Calculated properties

Calculations on ZrAuAl in P-6m2 with r2SCAN meta-GGA yield a highest phonon frequency at q = 0 for the cell used in the calculation of 333.7 cm-1.
With WC, we obtain for AgPt₂Ga in I4/mmm, tetragonal (on the lattice of MgPt2Ga) a calculated band-gap energy of 0.00 eV.
With optB86b-vdW, we obtain for RuB2 in Pmmn (+1% biaxial strain in the (010) plane, other dimensions held) a N(E) within ~0.2 eV of EF of 0.227 states/eV per atom, a strain-induced change in total energy of 3.770 meV per atom and a mean biaxial stress (tension positive) of 6.800 GPa.
With AM05, we obtain for InAgZn in P-6m2 a mean atomic volume of 18.7 Å^3/atom.
With MS1, we obtain for Ca₂SnGeTe₄ in P2/m, monoclinic a mean atomic volume of 31.6 Å^3/atom.
With HSEsol, we obtain for SrH₄O₂Br₂ in C2/m, monoclinic (remark: doubtful) an orientationally averaged effective hole mass (harmonic average) of 2.119 m_0.
Calculations on dicesium hexachloroplutonate (Cs₂PuCl₆) in P3̄m1, trigonal with PET-OMat-S (machine-learned potential) yield a mean atomic volume of 35.2 Å^3/atom. Experiment gives it a volume of 32.26 Å³/atom (diffraction).
Calculations on Sr₄SiGeO₈ in F222, orthorhombic (+1.5% shear strain between [100] and [001]) with GGA-PBEsol yield a strain-induced change in total energy of 0.298 meV per atom and a shear stress τ of 0.415 GPa.
With GGA-PBEsol, we obtain for HfNbMo₂ in P4/mmm, tetragonal (remark: without LO-TO splitting) an ω_max(Γ) of 246 cm-1.
Calculations on MgPtAs in F-43m with HSE03+SOC yield a mean atomic volume of 18.5 Å^3/atom.
With AM05, we obtain for Zr₂NiGe in P2₁/m, monoclinic a N(E) within ~0.2 eV of EF of 0.973 states/eV per atom.
Calculations on Rb₂KInBr₄ in P2/m, monoclinic (+1% uniaxial strain along [001]) with GGA-PBEsol yield a strain-induced change in total energy of 0.151 meV per atom and a uniaxial stress (tension positive) of 0.131 GPa.
With GGA-PBEsol, we obtain for InScCu2O2Te2 in P4mm a min. optical phonon freq. at Γ (imag. as negative) of 33.06 cm-1.
Calculations on H₄SnNBr₃ in R3, rhombohedral with GGA-PBEsol yield an orientationally averaged effective hole mass (harmonic average) of 0.233 m_0, a Hill shear modulus of 5.31 GPa, a Young's modulus (Voigt–Reuss–Hill average) of 14.24 GPa, a C11 of 26.15 GPa and a C12 of 16.91 GPa.
Calculations on VAu₂ in I4/mmm, tetragonal with PET-OMat-S (machine-learned potential) (remark: not the ground state) yield a min. optical phonon freq. at Γ (imag. as negative) of 114.6 cm-1.
With DFT-LDA, we obtain for IrNiSn₄ in P4/mmm, tetragonal a calculated band-gap energy of 0.00 eV.